[r2SCAN meta-GGA] Zr6AuZn [Pm-3]: formation enthalpy = -0.26 eV atom⁻¹
[MACE-MPA-0 (machine-learned potential)] trigonal BaIrPtS₆ [P312, no. 149]: formation enthalpy = -0.51 eV atom⁻¹
[DFT-LDA] orthorhombic CSi₅ [C222, no. 21] (remark: doubtful: it includes the strain energy of another functional's geometry): formation enthalpy = 0.19 eV atom⁻¹
[HSE06 hybrid DFT] CsCl-type LaSb (remark: doubtful: it includes the strain energy of another functional's geometry): formation enthalpy = -1.19 eV atom⁻¹ [measured: LaSb (Fm-3m): formation enthalpy -261.1 kJ/mol (300 K, direct-reaction isoperibol calorimetry)]
[MS2] tetragonal CaBiSe₂F [P4/nmm, no. 129] (remark: doubtful: it includes the strain energy of another functional's geometry): formation enthalpy = -1.76 eV atom⁻¹
[MS-PBEl] tetragonal Ta₃Cr₂Rh [P4/mmm, no. 123] (remark: doubtful: it includes the strain energy of another functional's geometry): formation enthalpy = -0.20 eV atom⁻¹
[DFT (PBEsol)] trigonal HgMn₃Se₃Te [P3m1, no. 156] (remark: not the ground state): formation enthalpy = -0.12 eV atom⁻¹
[SevenNet-0 (machine-learned potential)] monoclinic InGa₃Al₄N₂Sb₆ [Cm, no. 8]: formation enthalpy = -0.03 eV atom⁻¹
[r2SCAN meta-GGA] hexagonal Ni₈CuAu₃ [P6̄m2, no. 187]: formation enthalpy = 0.24 eV atom⁻¹
[DFT (PBEsol)] tetragonal ZrIrGa₅ [P4/mmm, no. 123]: formation enthalpy = -0.50 eV atom⁻¹
[DFT (PBEsol)] monoclinic Pd₃Ni₂ [C2/c, no. 15], FM state: formation enthalpy = 0.05 eV atom⁻¹
[optB88-vdW] tetragonal IrNi₈ [I4/mmm, no. 139] (remark: doubtful: it includes the strain energy of another functional's geometry): formation enthalpy = 0.01 eV atom⁻¹
[SevenNet-l3i5 (machine-learned potential)] tetragonal Sr₂TiPt₄Ga₃ [P4̄m2, no. 115]: formation enthalpy = -0.86 eV atom⁻¹
[HSE06 hybrid DFT] Ca5PdCu4 [P4/mmm] (remark: doubtful: it includes the strain energy of another functional's geometry): formation enthalpy = -0.16 eV atom⁻¹
[SevenNet-l3i5 (machine-learned potential)] Fe5B2Ga [I4/mcm]: formation enthalpy = -0.26 eV atom⁻¹
[PET-OMat-S (machine-learned potential)] FeSn5 [I4/mcm]: formation enthalpy = 0.11 eV atom⁻¹